Q: What does r2SCAN meta-GGA give for BaSr₃CaO₅ [Cm]?
A: The highest Gamma-point phonon wavenumber of the calculated cell is 434.8 cm^-1 and the ΔE_mix vs. C2/m BaSr₄O₅ and C2/m BaCa₄O₅ is 11.63 meV/atom.

Q: What does HSE06 hybrid DFT give for Nb11Os [Immm] (at 6 GPa)?
A: The calculated band gap is 0.00 eV.

Task: estimate the DFT-LDA result for Mg₂HgZnTe₃Se [Pm] (remark: doubtful).
Answer: average high-frequency dielectric constant 8.057 and mean long-wavelength refractive index 2.838

Measurements on unstrained NiSi2 (Fm-3m) find a plasma energy of 4.6 eV.
Task: estimate the r2SCAN meta-GGA result for nickel disilicide [Fm3̄m] ((110) biaxial strain, ε∥ = -2.25%, ε⊥ = 0).
Answer: density of states within about 0.2 eV of the Fermi energy 0.262 states/eV per atom, Fermi velocity averaged over the Fermi surface 6.358 10⁵ m/s, free-carrier plasma energy averaged over all directions 5.318 eV, (ρλ)_avg over directions 13.99 10⁻¹⁶ Ω m², strain energy Es 17.13 meV/atom and average in-plane stress (tensile positive) -9.845 GPa

Task: estimate the HSE06 hybrid DFT result for LiAgCdSiSe₃Te [P1].
Answer: crystallographic density Dx 4.889 g/cm³, avg. NN distance rNN 2.440 Å, cell parameter a 5.900 Å, unit-cell edge length b 5.908 Å, c-axis lattice parameter 7.294 Å and mean separation ⟨d⟩ between silver and its 4 closest neighbors 2.693 Å

Task: estimate the r2SCAN meta-GGA result for Na₂Ga₂O₂SSe [Pm] (biaxially strained by +2% in the (001) plane) (remark: without LO-TO splitting).
Answer: highest phonon wavenumber at q = 0 (without LO–TO splitting) 695 cm^-1

Q: What does DFT-LDA give for AlTlSb₂ [I4̄2d]?
A: The lowest optical phonon frequency at Γ (imaginary shown as negative) is 32.70 cm^-1.

Task: estimate the PET-OMat-S (machine-learned potential) result for Fe₆CoNi₃ [Amm2] (remark: doubtful: the cell and its end members may not have kept one structure).
Answer: ΔE_mix vs. Fmmm Fe₃Co₂ and Fmmm Fe₃Ni₂ 21.73 meV/atom

Q: What does HSEsol give for HfZr₂Co₃Zn₃In₃ [Imm2]?
A: The calculated band gap is 0.17 eV.

In the lab, unstrained WS2 (P63/mmc) shows a thermal conductivity of 2.9 W/(m K) (along c, 295 K, frequency-domain thermoreflectance).
Task: estimate the rev-vdW-DF2 result for rhombohedral tungsten disulfide (uniaxial strain ∥ [11̄00]: +1.2%) (remark: doubtful: the differences between the cells may be largely numerical noise or rounding).
Answer: lattice thermal conductivity in the c direction at 300 K 2.945 W/(m K)

As measured, unstrained CdIn2S4 (spinel, Fd-3m) has a highest zone-centre phonon of 366 cm⁻¹ (single crystal, Raman, A1g mode).
Task: estimate the DFT (PBEsol) result for CdIn2S4 [I-42m] (on the lattice of CdIn2Se4) (remark: without LO-TO splitting).
Answer: highest phonon wavenumber at q = 0 (without LO–TO splitting) 292 cm^-1

Task: estimate the SevenNet-l3i5 (machine-learned potential) result for CaSc₂Au₃ [P4/mmm].
Answer: V/N 21.2 Å^3/atom

Q: What does DFT (PBEsol) give for Mg4La2Zn3Hg [Amm2]?
A: The density of states within about 0.4 eV of the Fermi energy is 0.770 states/eV per atom and the highest Gamma-point phonon wavenumber of the calculated cell is 269.4 cm^-1.

Task: estimate the HSE06 hybrid DFT result for Y₄AsBiSb₂ [Cmmm].
Answer: V/N 28.7 Å^3/atom

Task: estimate the r2SCAN meta-GGA result for NiCu₄Al₅ [P4/mmm].
Answer: V/N 12.6 Å^3/atom

Task: estimate the DFT-LDA result for Ti₄Zr [I4/m].
Answer: density of states within about 0.2 eV of the Fermi energy 1.563 states/eV per atom

Q: What does WC give for D022 TaPd₃ (biaxially strained by -1.5% in the (001) plane)?
A: The density of states within about 0.2 eV of the Fermi energy is 0.352 states/eV per atom, the Fermi velocity averaged over the Fermi surface is 5.337 10⁵ m/s, the strain energy Es is 7.888 meV/atom and the average in-plane stress (tensile positive) is -5.672 GPa.

Q: What does r2SCAN meta-GGA give for MgLaCuAu [R3m] (in the MgLaPtAu lattice)?
A: The avg. NN distance rNN is 2.783 Å and the average distance from the Cu site to its 10 nearest neighbors is 2.959 Å.

Q: What does HSE06 hybrid DFT give for Ba₂Sc₂O₅ [P4/mmm]?
A: The calculated band gap is 2.95 eV.

Task: estimate the rev-vdW-DF2 result for InGa₂Te₂Se [Cm] (remark: doubtful: it includes the strain energy of another functional's geometry).
Answer: formation enthalpy -0.37 eV atom⁻¹

Task: estimate the BEEF-vdW result for MnAl₂Pd₉ [P3̄m1].
Answer: magnetic moment per atom 0.37 μB/atom

Experiment gives InPO4 (Cmcm) a volume of 11.75 Å³/atom (diffraction).
Q: What does r2SCAN meta-GGA give for indium phosphate [I4₁/amd]?
A: The V/N is 11.0 Å^3/atom.

Task: estimate the HSE06 hybrid DFT result for BaZnO2 [P3121] (-1% uniaxial strain along [1-100]).
Answer: lowest optical phonon frequency at Γ (imaginary shown as negative) 70.46 cm^-1

Task: estimate the SevenNet-0 (machine-learned potential) result for TaPd [P4/nmm].
Answer: V/N 16.8 Å^3/atom

Task: estimate the MACE-MPA-0 (machine-learned potential) result for Cd₂Zn₂Se₃Te [C2].
Answer: lowest optical phonon frequency at Γ (imaginary shown as negative) 47.59 cm^-1

Q: What does PET-OMAD-S (machine-learned potential) give for Ga2Al2N3P [Pmm2]?
A: The formation enthalpy is -0.74 eV atom⁻¹.

Q: What does rMS-RPBEl give for TiV₆Ga [Amm2]?
A: The density of states within about 0.2 eV of the Fermi energy is 1.214 states/eV per atom.

Task: estimate the DFT (PBEsol) result for BaSrZnAsSb [Pm].
Answer: calculated band gap 0.26 eV

Q: What does r2SCAN meta-GGA give for kotulskite (palladium monotelluride) [P6₃/mmc] (uniaxial [0001] strain of -2.25%, laterally clamped)?
A: The density of states within about 0.2 eV of the Fermi energy is 0.500 states/eV per atom, the Fermi velocity averaged over the Fermi surface is 5.926 10⁵ m/s, the strain energy Es is 5.292 meV/atom and the uniaxial stress (tension positive) is -3.643 GPa.

Q: What does r2SCAN meta-GGA give for Zr₂AgCu [P4mm]?
A: The density of states within about 0.2 eV of the Fermi energy is 0.556 states/eV per atom and the Fermi velocity averaged over the Fermi surface is 4.934 10⁵ m/s.

Task: estimate the HSE06 hybrid DFT result for Cd₂SrAs₂ [P3̄m1].
Answer: V/N 26.0 Å^3/atom

Task: estimate the MACE-MPA-0 (machine-learned potential) result for AlGa₃Sb₂Bi₂ [Fmm2].
Answer: shear sound speed (polycrystalline) 1.878 km/s and θD from elastic constants 198.4 K